Simulation summary

NaBrF₂ (P6₃/mmc), at 16 GPa; r²SCAN (remark: without LO-TO splitting); highest-frequency Γ mode without LO–TO splitting: 616 cm^-1
Cu₂InGaTe₄ (I4̄2m); DFT-LDA; C44: 30.50 GPa; Poisson's ratio νH in the Hill approximation: 0.325; speed of sound (longitudinal, polycrystalline): 3.761 km s⁻¹; shear sound speed (polycrystalline): 1.917 km s⁻¹; Debye temperature from elastic constants: 210.8 K
HfVSe₂Te₂ (P2/m); HSE06+D3(BJ); lowest optical phonon frequency at Γ (imaginary shown as negative): 73.38 cm^-1
Ca₂ZrSnN₄ (P2/m); HSE; shortest Ca–neighbor distance in the first coordination shell: 2.449 Å; d_max from Ca to its first coordination shell: 2.500 Å
NaCl-type CrC; HSE; magnetic moment: 1.0 μB/atom
V₆CO₂ (P3̄1m); GGA-PBEsol; room-temperature resistivity: 50 μΩ·cm
MgHfN₂ (I4₁/amd); GGA-PBEsol; formation energy from the elements: -1.6 eV per atom
Ti2Sn (P63/mmc); optB88-vdW; volume: 18 Å3/atom [experiment: volume 17.81 Å³/atom (diffraction)]